Simulation summary

At the r2SCAN level, Ti4Co7Si4 (P-43m) shows a formation energy of -0.67 eV atom⁻¹.
At the r2SCAN level, Zr2B3 (Cmcm, No. 63) shows a G of 186 GPa and a tensile modulus of 431 GPa.
At the r2SCAN level, Gd2Ir3Si (R-3m, No. 166) shows a G of 69 GPa and a tensile modulus of 184 GPa.
According to r2SCAN, ZrNb2Bi (P4/nmm, No. 129) has a G of 17 GPa and a tensile modulus of 47 GPa.
According to r2SCAN+rVV10, Th2FeNiSb2 (I-42d, No. 122) has a G of 47 GPa and a tensile modulus of 124 GPa.
According to r2SCAN, LaAcCoAlO6(331) (F-43m, No. 216) (NM calculation) (remark: may be polar) has a surface energy γ of 2.00 J m-2.
At the r2SCAN level, MoIr5Pt3 (Imm2, No. 44) shows a K0 of 324 GPa.
At the r2SCAN level, Pt27Cu5 (P4/mmm) shows a G of 79 GPa and a tensile modulus of 214 GPa.
At the r2SCAN+rVV10 level, K2Na3In4I9 (I4/mmm) shows a formation energy of -1.05 eV atom⁻¹.
At the r2SCAN level, CrSe2 (C2/m, No. 12) (remark: the magnetic order is undecided) shows a magnetization M of 0.00 μ_B/atom.
At the HSE06 level, SrMg2AlN3 (Pnnm) shows a calculated lowest direct bandgap of 2.97 eV.
As measured, TiO2 (P42/mnm) has a volume of 10.39 Å³/atom (300 K, diffraction). At the r2SCAN level, TiO2 (Cmce, No. 64) shows a mean atomic volume of 11.9 Å³/atom.